| compound | space group | case | functional | remark | result | experimental value |
|---|---|---|---|---|---|---|
| tantalum pentoxide | #65 | - | GW (G0W0@PBE) | - | calculated minimum direct energy gap 3.985 eV | Ta2O5 (Amm2): band gap 4.0 eV (powder, diffuse reflectance) |
| selenium disulfide | #5 | C2 configuration, 33% heteroatomic pairs | PBE+D3(BJ) | - | enthalpy of formation -0.05 eV per atom | - |
| lithium metagermanate | #36 | - | r2SCAN | - | conduction-band effective mass 0.53 m_e | - |
| alpha-cristobalite SiO2 | P41212 | +2% biaxial strain in the (110) plane | HSE06 | - | calculated minimum direct energy gap 7.534 eV | unstrained SiO2 (P42/mnm): optical gap 8.75 eV (single crystal, 290 K, optical absorption threshold) |
| ordered IrSi₀.₂₅Ge₀.₇₅ | #6 | - | LDA | - | average volume per atom 14.9 A^3/atom | - |
| TiWO5 | Pmn21 | +1% biaxial strain in the (010) plane, other dimensions held | PBEsol | - | calculated band gap Eg 0.85 eV | - |
| MnZnSeTe | #166 | - | LDA | - | density of states within about 0.2 eV of the Fermi energy 0.513 states/eV per atom; spin polarization around the Fermi energy -5.93 %; largest local spin magnetic moment μ_spin 3.768 μB | - |
| InCuAgIr | #47 | biaxially strained by -2.25% in the (001) plane | PBEsol | - | density of states within about 0.2 eV of the Fermi energy 0.252 states/eV per atom; average Fermi velocity 7.018 10⁵ m/s; energy relative to the unstrained structure 14.74 meV/atom | - |
| SbGaSe₂Te | #160 | - | PBE+D3(BJ) | - | lattice parameter along the a axis 4.001 angstrom; lattice constant c 27.72 angstrom; crystallographic density Dx 6.184 g/cm³; ⟨dNN⟩ 2.764 angstrom | - |
| SrCaTi2O6 | I-42m | -1.2% biaxial strain in the (001) plane | PBEsol | - | min. optical phonon freq. at Γ (imag. as negative) -43.79 cm-1; direction-averaged optical dielectric constant 6.306; orientationally averaged refractive index in the long-wavelength limit 2.511; linear birefringence (e-ray index minus o-ray index) -0.007 | - |
| GaIn₂As₃ | #186 | - | PBE | - | enthalpy of formation -0.24 eV per atom | - |
| TiSi₃C₄ | #156 | - | r2SCAN | - | directional harmonic mean hole mass ⟨1/mh*⟩⁻¹ 0.644 m_e | - |
| HfTi3O8 | Cm | +1.2% biaxial strain in the (001) plane | HSE06 | - | calculated band gap Eg 3.41 eV | - |
| ZrTiCo2P2 | P-4m2 | - | PET-OMat-S+D3(BJ) (machine-learned potential) | - | average volume per atom 14.0 A^3/atom | - |
| Cd4Hg3SeTe6 | R3m | - | PET-MAD-S 1.6 (machine-learned potential) | - | bulk modulus 39 GPa | - |
| BO₂N | - | 2D sheet, -0.5% in-plane uniaxial strain perpendicular to the shortest lattice vector | PBEsol | - | energy relative to the unstrained structure 0.293 meV/atom; 2D uniaxial stress σ (positive in tension) -0.707 N/m | - |
| ordered Sc₀.₈Al₀.₂N | #166 | - | r2SCAN | doubtful: it includes the strain energy of another functional's geometry | enthalpy of formation -2.01 eV per atom | - |
| hcp aluminum | #194 | (0001) in-plane biaxial strain of +1%, no out-of-plane cell relaxation | rVV10 | - | min. optical phonon freq. at Γ (imag. as negative) 137.4 cm-1 | - |
| AlGaCu₂O₄ | #164 | keeping the Cu₂InAlO₄ lattice | PBEsol | doubtful | directional harmonic mean hole mass ⟨1/mh*⟩⁻¹ 3.888 m_e | - |
| alpha-sodium hydroxide | - | uniaxial [100] strain of -0.5% | PBE | - | longest Na bond length in the first coordination shell 2.442 angstrom; mean transverse normal strain 0.122 % | - |
| CuTa | #166 | - | MACE-MPA-0 (machine-learned potential) | - | min. optical phonon freq. at Γ (imag. as negative) 84.24 cm-1 | - |
| TaNbO5 | Pm | +2.4% biaxial strain in the (001) plane, other dimensions held | PBEsol | - | calculated minimum direct energy gap 2.070 eV | - |
| Ni₂Pt₂CoSi₄ | #156 | uniaxial [0001] strain of -0.5% | PBE | - | mean transverse normal strain 0.091 % | - |
| Ta₂Na₂O₃S₃ | #146 | - | PBE | - | lattice parameter along the a axis 6.077 angstrom; lattice constant c 15.72 angstrom; crystallographic density Dx 5.472 g/cm³; ⟨dNN⟩ 2.205 angstrom | - |
| FeNi | #221 | at a pressure of 5 GPa | revPBE | - | average volume per atom 11.5 A^3/atom | FeNi (P4/mmm) at ambient pressure: volume 11.49 Å³/atom (diffraction) |
| zinc metastannate | #8 | - | PBE | - | average volume per atom 13.2 A^3/atom | - |
| ordered CdS₀.₈Se₀.₂ | #8 | - | PET-OMAD-S (machine-learned potential) | - | bulk modulus 59 GPa | - |
| MoNbS₂Se₂ | #156 | biaxially strained by -0.8% in the (0001) plane | PBE+D3(BJ) | - | density of states within about 0.2 eV of the Fermi energy 0.462 states/eV per atom; energy relative to the unstrained structure 1.987 meV/atom; average in-plane stress (σxx + σyy)/2 (tensile > 0) -1.866 GPa | - |
| SnSrK₂Cl₆ | #123 | - | PBE | - | directional harmonic mean hole mass ⟨1/mh*⟩⁻¹ 0.220 m_e | - |
| Al₄ZnMgO₈ | #216 | - | PBEsol | - | Poisson's ratio νH in the Hill approximation 0.282; polycrystalline longitudinal elastic wave velocity vl 9.026 km s⁻¹; speed of sound (shear waves, polycrystal) 4.973 km s⁻¹; Debye characteristic temperature from elastic data 779.2 K | - |
| Al3PAs2 | Imm2 | at 3 GPa | PBE | - | average volume per atom 21.8 A^3/atom | - |
| ordered Sn₀.₅Si₀.₅O₂ | #65 | keeping the SnGeO₄ lattice | LDA | - | calculated band gap Eg 0.79 eV | - |